r²SCAN gives the monoclinic Ge₂NiPd₂V (001) surface [P2₁/m, monoclinic] (film 14.4 angstroms in thickness) a specific surface energy of 1.51 J/m^2. GGA-PBEsol gives the orthorhombic CNbV₂ (010) surface [Cmcm, orthorhombic] (film 8.8 angstroms in thickness) a specific surface energy of 3.11 J/m^2. r²SCAN gives the tetragonal Cu₄La₃O₂P₄ (101) surface [I4/mmm, tetragonal] (film 7.9 angstroms in thickness) a work function Φ of 4.21 eV. PET-MAD-S 1.6 (machine-learned potential) gives a neutral V_F center (site 2 of 2) in monoclinic CsF₅Pd₂ [C2/c, monoclinic] (32-atom supercell, elemental reference states) a defect formation energy of 2.49 eV. LDA predicts that an As_S center (site 1 of 2) in orthorhombic CdS [Pmmn, orthorhombic] (1/12 substitution) (remark: doubtful: the moment doesn't fit the electron count, so bands are partly filled on this k-mesh) has a M_tot per cell of 0.537 μB and a max. atomic spin moment ms of 0.207 μB. TM predicts that a Ta_Nb center (next to 2 Mo, 4 Nb and 2 W) in orthorhombic Mo₄Nb₂W [Fmm2, orthorhombic] (with 25% tantalum) has a density of states within about 0.4 eV of the Fermi energy of 0.594 states/eV per atom. MACE-MPA-0 (machine-learned potential) gives monoclinic ordered HgSe₀.₅S₀.₅ [Cm, monoclinic] a volume of 29.1 Å3/atom. PET-OMat-S (machine-learned potential) predicts that orthorhombic PtSe₅Ta [Cmcm, orthorhombic] (remark: doubtful: it includes the strain energy of another functional's geometry) has an enthalpy of formation of -0.52 eV per atom. HSE gives the orthorhombic RuSiTi (100) surface [Pnma, orthorhombic] (film 9.0 angstroms in thickness) a work function Φ of 4.76 eV. GGA-PBEsol gives hexagonal MnSn₂Y₆ [P6̄2m, hexagonal] a polycrystalline transverse sound velocity of 2.287 km/s and a Debye temperature ΘD from the average sound velocity of 253.7 K. Experiment gives Bi4O12Si3 (I-43d) an optical gap of 4.35 eV (single crystal, transmission cut-off wavelength). HSE predicts that cubic Bi₄O₁₂Si₃ [I4̄3d, cubic] has a computed largest eigenvalue gap in the neighborhood of the Fermi level of 5.375 eV and a computed HOMO-LUMO gap of 5.375 eV. GGA-PBEsol predicts that orthorhombic ordered Cd₀.₂₅Zn₀.₅Hg₀.₂₅S₀.₂₅Te₀.₇₅ [Amm2, orthorhombic] has a mean nearest-neighbour (NN) distance of zinc for a coordination number of 4 of 2.574 Å.